Formula; Symmetry; System; Theory; Average volume per atom [A^3/atom]; observed
tetragonal NiCo2Pd; P4mm; -; PET-OMat-S (machine-learned potential); 12.0; -
LaTaO4; Cmc21; -; PET-MAD-S 1.6 (machine-learned potential); 13.6; volume 13.63 Å³/atom (diffraction)
rhombohedral In3Ga5P2As6; R3m; (0001) biaxial strain, ε = +1.6%; HSE06 hybrid DFT; 24.9; -
rhombohedral Be2Cd2HgS5; R3m; -; DFT (PBEsol); 20.3; -
Nb3Mo3Ge2Si; P-62m; -; SevenNet-0 (machine-learned potential); 16.2; -
In3GaSb4Se4; Cm; -; r²SCAN+D3(BJ); 32.5; -
BeCu2SnTe4; I-4; -2.4% uniaxial strain along [100]; MACE-MPA-0 (machine-learned potential); 27.6; -
oP10-CrB4; -; -; r2SCAN meta-GGA; 7.3; CrB4 (Immm): volume 7.45 Å³/atom (diffraction)
cubic YScCuAg; F-43m; -; r2SCAN meta-GGA; 20.5; -
tetragonal Bi2O2Se; I4/mmm; -; B1WC; 18.0; volume 18.49 Å³/atom (diffraction)
orthorhombic HfTaPt4; Cmmm; -; MACE-MPA-0 (machine-learned potential); 16.9; -
GaAl2N3; Immm; +1.5% biaxial strain in the (010) plane; DFT (PBEsol); 8.8; -